Calculated properties

hexagonal CrNb3S6 in P6_322 by PET-OMat-S (machine-learned potential) → average volume per atom 17.4 Å³/atom
orthorhombic Pb2ZrTiO6 in Amm2 by MACE-MPA-0 (machine-learned potential) → Hill-averaged shear modulus G_H 25.23 GPa, E_VRH 67.03 GPa, VRH Poisson's ratio 0.328, isotropic aggregate V_P 3.689 km s⁻¹, isotropic aggregate V_S 1.866 km s⁻¹, Debye temperature Θ_D from the average sound velocity 253.2 K; vs measured: PbZr0.5Ti0.5O3 (alloy): shear modulus = 30 GPa (ceramic, sample possibly porous)
KCoF3 in P4/mmm by PBE (remark: doubtful) → average DOS within approximately ±0.4 eV of the Fermi level 0.675 states/eV per atom
monoclinic SnGeSi2O8 in Pm, -0.75% biaxial strain in the (100) plane by r2SCAN → lattice constant a 4.388 Å, b lattice parameter 2.842 Å, cell parameter along the c axis 8.798 Å, density 5.683 g/cm³, mean nearest-neighbor separation 1.827 Å, shortest Sn nearest-neighbour distance 1.981 Å
Sr4Fe3F14 in P-62m by PBE+U → magnetization M 0.57 μ_B/atom
rock-salt ScN in Fm-3m by WC → average volume per atom 11.2 Å³/atom; vs measured: volume = 11.39 Å³/atom (diffraction)
ZrTaCu2 in P4mm, +1% biaxial strain in the (001) plane by PBEsol → lattice strain perpendicular to the (001) planes -1.623 %
CdCl2-type NiCl2, -1.5% biaxial strain in the (0001) plane by r2SCAN → max. atomic spin moment m_s 1.554 μ_B; vs measured: unstrained NiCl2 (R-3m): ordered moment = 2.11 μB (for Ni)
rhombohedral Zr3Ta5C8 in R-3m, -0.8% uniaxial strain along [0001] by PBEsol → calculated band gap 0.00 eV
trigonal In4TeSeS2 in P3m1 by r2SCAN (remark: doubtful: it includes the strain energy of another functional's geometry) → formation energy -0.61 eV/atom
SnSeTe, sheet by PBEsol → average DOS within approximately ±0.2 eV of the Fermi level 0.614 states/eV per atom
orthorhombic CsCu2I3 in Cmcm, +1.5% biaxial strain in the (010) plane by PBEsol → effective mass of electrons 0.25 m_0
InBr, sheet by HSE06 → calculated band gap 3.09 eV
trigonal Cd3SSeTe in P3m1, +3% biaxial strain in the (0001) plane by PET-OMat-S (machine-learned potential) → lowest zone-center optical phonon frequency (negative if imaginary) 28.87 1/cm
monoclinic NaOH, -2% uniaxial strain along [100] by GW (G0W0 from PBE) → calculated minimum direct band gap 5.689 eV
monoclinic HfZrSi3Ge in Cm by PET-OMat-S (machine-learned potential) → bulk modulus K 117 GPa
tetragonal HfTaC2 in P-4m2, +2% biaxial strain in the (100) plane, other dimensions held by PBE → calculated band gap 0.00 eV
orthorhombic LuRhCo in Imma, +3% biaxial strain in the (001) plane by PBEsol → magnetization M 0.42 μ_B/atom
cubic Ca6SnPbO2 in Fm-3m by SevenNet-0 (machine-learned potential) → average volume per atom 23.0 Å³/atom
orthorhombic Na2O in Pnma by MACE-MPA-0 (machine-learned potential) → ΔE relative to P63/mmc -97.49 meV/atom
hexagonal Rh5B4 in P6_3/mmc, -1% uniaxial strain along [11-20] by r2SCAN → average volume per atom 10.8 Å³/atom; vs measured: unstrained Rh5B4 (P63/mmc): volume = 10.72 Å³/atom (diffraction)
monoclinic TaNb3O8 in P2/m by PBE+D3(BJ) → average DOS within approximately ±0.4 eV of the Fermi level 0.609 states/eV per atom
trigonal CdZnTe2 in P3m1 by PBE+D3(BJ) → bulk modulus K 47 GPa
cubic Cs2ClBr in Fm-3m by WC → lowest zone-center optical phonon frequency (negative if imaginary) 66.20 1/cm